Simulation summary

When GeHg2Te4 (I-4) is measured, the band gap is 0.4 eV (polycrystal, Goldsmid-Sharp estimate from the measured Seebeck maximum). According to TASK, GeHg2Te4 in I-4 has a calculated widest band gap in the vicinity of the Fermi level of 0.815 eV and a calculated occupied-unoccupied gap of 0.815 eV. According to PET-OMAD-S (machine-learned potential), Pb substituting for Ge (site 2 of 2) in Ag4CdGe2S7 in Cc (1 in 4) has a substitution energy of 1.07 eV.